Simulation summary

Compound, Space group, System, Theory, Result, lab value
Si, -, -, GFN1-xTB (tight binding), longitudinal sound velocity vl (polycrystalline) 8.315 km/s; transverse wave speed cT in a polycrystalline solid 4.707 km/s; Debye temperature from elastic constants 556.3 K, "longitudinal speed of sound = 8.97 km/s, transverse speed of sound = 5.84 km/s (approximate), Debye temperature = 645 K (single crystal, 280 K)"
Ga2TeSe, P-3m1, "sheet, 3 layers", PBEsol+D3, calculated min. direct gap 0.907 eV, "GaTe0.5Se0.5 (alloy, monoclinic, C2/m): band gap = 1.8 eV (nanostructure, photoluminescence)"